Computed values

| compound | space group | system | theory | remark | result | measured |
|---|---|---|---|---|---|---|
| spinel CoNi₂S₄ | Fd3̄m | -1.2% biaxial strain parallel to (001) | r2SCAN | - | average DOS within approximately ±0.4 eV of the Fermi level 0.468 states/eV per atom; strain energy Es 3.526 meV/atom; average of the two in-plane principal stresses (tension taken as positive) -3.300 GPa | - |
| HCl (hydrogen chloride) | I4mm | at 3 GPa | rev-vdW-DF2 | - | me* 0.58 m0 | - |
| WC-type zirconium monotelluride | - | +1.5% biaxial strain parallel to (0001) | PBE | - | V/N 24.5 Å^3/atom | unstrained ZrTe (P-6m2): volume = 23.63 Å³/atom (diffraction) |
| Mo₅N₆Ta | Cm | - | PET-OMat-S (machine-learned potential) | - | formation energy from the elements -0.54 eV per atom | - |
| CaCdAsI | Pmm2 | - | PBE | - | calculated bandgap energy 1.08 eV | - |
| HgK₄P₂ | R3̄m | - | SevenNet-l3i5 (machine-learned potential) | - | formation energy from the elements -0.41 eV per atom | - |
| HfSe₂ (hafnium diselenide) | - | freestanding sheet, strained +4% along both in-plane axes | PBE+SOC | - | E_vac − E_CBM 4.84 eV | - |
| RbOH (rubidium hydroxide) | Cmcm | -1% biaxial strain parallel to (001) | PBE | - | strain energy Es 0.494 meV/atom; average of the two in-plane principal stresses (tension taken as positive) -0.270 GPa | - |
| MoN₂Ta | P6̄ | +2% strain applied along the [112̄0] axis | PBEsol | - | c 5.717 Å; mass density 11.46 g cm⁻³; average nearest-neighbor distance ⟨dNN⟩ 2.056 Å; distance from tantalum to the closest atom in its first coordination shell 2.128 Å; first-shell Ta bond distance (max.) 2.164 Å; average transverse strain -0.655 % | - |
| BSb (boron antimonide) | - | freestanding sheet | PBE | without LO-TO splitting | top zone-centre optical mode 703 cm⁻¹ | - |
| SiO₂ (silica) | I4̄ | - | r²SCAN+D3(BJ) | - | calculated bandgap energy 6.32 eV | SiO2 (phase not stated): band gap = 8.8 eV (approximate value) |
| Cu₂GeO₆Si | R3 | - | PBEsol | - | formation energy from the elements -1.51 eV per atom | - |